First-principles data

crystal  space group  observed  method  result
tetragonal AgGe2Sc2  P4/mbm, no. 127  -  r²SCAN  shear modulus μ 58.3 GPa; Young's modulus E 146 GPa; ν 0.25; ρ_calc 6.09 g/cm3; modulus of hydrostatic compression 97.0 GPa; universal anisotropy index (5G_V/G_R + K_V/K_R − 6) 0.26
orthorhombic O4SnW  -  bulk modulus 73.6 GPa (synchrotron powder XRD in a diamond-anvil cell)  r²SCAN  B_0 82 GPa
trigonal F6IrLiNa  P-31c, no. 163  -  r²SCAN  E_hull 11 meV atom⁻¹; cohesive energy E_c 4.04 eV/atom; ρ_calc 4.91 g/cm3; formation energy per atom including spin-orbit coupling -2.394 eV/atom; cohesive energy with SOC 3.98 eV/atom
monoclinic Br6CsTc  C2/m, no. 12  -  r2SCAN+rVV10  Tc–Br nearest-neighbor distance 2.49 Å; Cs–Br nearest-neighbor distance 3.69 Å
BaSbO3  C2/m  -  r²SCAN  volume 15 Å^3/atom
monoclinic Ge2Nb2Ni  C2/m, no. 12  -  r²SCAN  ε_2 at 0.5 eV excluding the intraband (Drude) term 68; ε_2 at 0.75 eV excluding the intraband (Drude) term 47; ε_2 at 1 eV excluding the intraband (Drude) term 37; ε_2 at 1.25 eV excluding the intraband (Drude) term 30; ε_2 at 1.5 eV excluding the intraband (Drude) term 26; ε_2 at 2 eV excluding the intraband (Drude) term 24
orthorhombic CoY2  Pnma, no. 62  -  r²SCAN  average Bader volume of Y 19.1 Å^3; average Bader volume of Co 31.9 Å^3
orthorhombic Co2Si7Y3  Cmmm, no. 65  -  r²SCAN  unscreened intraband plasma energy 4.10 eV; lowest principal unscreened plasma frequency 2.49 eV; lowest-energy plasmon 17.14 eV; solar absorptance at zero transmittance 44 %; luminous transmittance T_lum for a 10 nm thin film 17 %; width of the energy range where the principal components of Re ε differ in sign 0.00 eV
tetragonal Cl6IP  P-42_1m, no. 113  -  r²SCAN  r2SCAN E_g w/o SOC 2.42 eV
triclinic F6Rb3Ti  P-1, no. 2  -  r2SCAN+U  opposite-spin valence band edge below the VBM 4.62 eV; opposite-spin conduction band edge above the CBM 0.56 eV
trigonal Cl9Cs3Na2U  P-3m1, no. 164  -  r2SCAN+U shifted to the HSE06 gap  n(E ⊥ c) at 589 nm 1.66; refractive index along the c axis at 589 nm 1.67
triclinic Cl8Cu2PdTl  P-1, no. 2  -  r2SCAN+rVV10 shifted to the HSE06 gap  static index of refraction (electronic only) 2.76; high-frequency dielectric constant 7.63; real refractive index (589 nm) 2.48; long-wavelength Δn 0.526; birefringence value (Δn) at λ = 589 nm 0.995; energy at which direct absorption first reaches 1 per micrometre 0.90 eV
orthorhombic Br5CdK2Na  Cmc2_1, no. 36  -  r2SCAN with spin–orbit coupling  hole-band spin splitting 17 meV; conduction-band spin splitting 0.00 meV; CB spin-splitting coefficient α 0.07 eV Å
tetragonal Au3BiGa4Sr2  P-4m2, no. 115  -  r²SCAN  Bi quadrupolar coupling constant C_Q (absolute value) 495 MHz; highest ν_NQR(Bi) 82.5 MHz
orthorhombic IrNiRu4  Amm2, no. 38  -  r²SCAN  N(E_F) including spin-orbit coupling 0.83 per eV per atom; cohesive energy with SOC 5.87 eV/atom
tetragonal CRh2RuY  P4/mmm, no. 123  -  r²SCAN  R at λ = 450 nm 49 %; R at λ = 550 nm 51 %; R at λ = 633 nm 54 %; R at λ = 650 nm 53 %